Simulation summary

Formula, Symmetry, Functional, Calculated band gap [eV], measured
Fe₂GdSi₂, #139, r2SCAN+rVV10, 0.00, -
Cu3SbSe4, I-42m, HSE06 with spin-orbit coupling, 0.00, band gap = 0.31 eV (298 K)
Bi₂Te₃Y₄, #166, HSE06, 0.35, -
Nb₂Os₅W, #65, r2SCAN, 0.00, -
CaCuO2, P4/mmm, r2SCAN+rVV10, 0.19, band gap = 1.5 eV
Ag₅Cl₉Sn₂, #139, HSE06, 1.87, -
Ba₂P₄Si, #122, LAK, 1.38, -
CaLiN, #62, HSE06, 2.44, -
F₆NaV₂, #12, r2SCAN, 0.53, -
CGe₃La₅, #193, r2SCAN, 0.00, -
BeF₄Mn, #63, PBE, 2.77, -
Al₂BaGeS₆, #1, r2SCANh, 3.91, -
orthorhombic lanthanum iron oxide, -, HSE06, 3.64, -
AuBa₂H₃, #164, HSE06, 1.33, -
BrClSV₂, #164, r2SCAN+rVV10, 1.68, -
KYPb, Pnma, r2SCAN, 0.88, -
H₁₃NOSi₄, #1, r2SCAN+D4, 4.94, -
Bi₂Ni, #57, r2SCAN+rVV10, 0.00, -
ellisite (AsS₃Tl₃), -, an optimally tuned hybrid with spin-orbit coupling, 1.76, -
ε-silver vanadium oxide, #12, r2SCAN+U, 1.27, "Ag2V4O11 (C2/m): band gap = 2.1 eV (nanostructure, UV-vis absorption)"
MgPo (magnesium polonide), #186, HSEsol, 1.82, -
AsCuLi₅Sb, #51, HSE06, 0.25, -
CsF₅H₄, #43, HSE06, 9.68, -
LaI3, P21/m, r2SCAN, 2.59, LaI3 (Cmcm): band gap = 3.3 eV
CuHfRbS₃, #63, HSE06, 1.66, "band gap = 1.7 eV (powder, diffuse reflectance)"
BiTe₂Th, #164, HSE06, 0.00, -
MgAl2SiN4, I-4, HSE06, 4.46, -
Ag₂BaSe₄Zr, #23, HSE06, 1.40, -
Lu4TaNb3O16, P2, HSE06, 5.21, -
CuRb₂S₄Ta, #70, HSE06, 3.42, -
AgBa₂Bi₂Cu, #187, HSE06, 0.00, -
Ra3BaO4, P-6m2, HSE06, 3.60, -